Q: What does HSE06 give for Y3InO6 (yttrium indium oxide) in R-3?
A: The theoretical least direct gap is 5.39 eV, the theoretical band gap with spin-orbit coupling is 5.21 eV, the density is 5.51 g/cm³ and the energy above competing phases is 8 meV/atom.
Experiment gives Y1.5In0.5O3 (alloy, Ia-3) a band gap of 4.7 eV (film, UV-vis transmission).